First-principles data

Calculations on monoclinic zinc indium titanium fluoride (ZnInTiF6) (C2/c) with r2SCAN+U yield a magnitude of the In quadrupole coupling constant of 35.5 MHz, a highest pure quadrupole resonance frequency of indium of 5.85 MHz, a main component V_zz of the EFG tensor at Ti of 7.85 ×10²¹ V/m², a titanium electric field gradient (EFG) asymmetry parameter of 0.70, a magnitude of the Ti quadrupole coupling constant of 46.9 MHz and a highest pure quadrupole resonance frequency of titanium of 9.52 MHz. With r2SCAN+rVV10, we obtain for trigonal KScGeBr6 (P-31c) an average Bader charge of K of 0.86 e, an average Bader charge of Sc of 1.92 e, an average Bader charge of Ge of 1.04 e and an average Bader charge of Br of -0.64 e. With r2SCAN, we obtain for tetragonal intermetallic Zr4PtAl (I422) a V/N of 20.5 A^3/atom. Calculations on rhombohedral NaSn2(PO4)3 (R-3c) with r2SCAN yield a NN P–O separation of 1.53 Å, a NN Sn–O separation of 2.01 Å and a NN Na–O separation of 2.45 Å. With r2SCAN, we obtain for hexagonal intermetallic Sc6FeAl2 (P-62m) a C11 of 112 GPa, a C12 of 48.5 GPa, a C13 of 50.9 GPa, a C33 of 98.0 GPa and a C44 of 53.6 GPa. With r2SCAN, we obtain for orthorhombic intermetallic Nb12Au3Al (Pmmm) a real part of the dielectric constant at a wavelength of 633 nm of -7.9 and an Im(ε) at 633 nm of 30. With r2SCAN, we obtain for monoclinic scandium gallium aluminum sulfide (ScGa2AlS6) (C2/c) a C44 of 51.6 GPa, a C55 of 43.9 GPa, a C66 of 29.7 GPa, a C15 of 2.2 GPa, a C25 of 10.0 GPa and a C35 of -14.4 GPa. With HSE06, we obtain for BaBiBS4 (P21/m) a calculated E_g of 2.52 eV. When BaBiBS4 (C2/m) is measured, the band gap is 2.34 eV (experimental value quoted from Geng et al.). With r2SCAN+U+rVV10, we obtain for monoclinic potassium calcium vanadium bromide (KCaVBr6) (C2/c) an energy above the hull (EAH) of 39 meV atom⁻¹ and a mass density of 3.44 g/cm^3. With r2SCAN, we obtain for Mg6In5Bi (Immm) an In 5s projected DOS at the Fermi level (states/eV per In atom) of 0.11, an In 5p projected DOS at the Fermi level (states/eV per In atom) of 0.41, a Bi 6s projected DOS at the Fermi level (states/eV per Bi atom) of 0.035 and a Bi 6p projected DOS at the Fermi level (states/eV per Bi atom) of 0.40. With r2SCAN, we obtain for Sr4Al6O12S (I-43m) an energy above the hull (EAH) of 9 meV atom⁻¹, an E_coh of 6.10 eV/atom and a mass density of 3.07 g/cm^3. Calculations on cubic intermetallic TaFe4Pt (F-43m) with r2SCAN yield a spontaneous magnetization of 1.37 T and a spin polarisation P(E_F) of 22 %.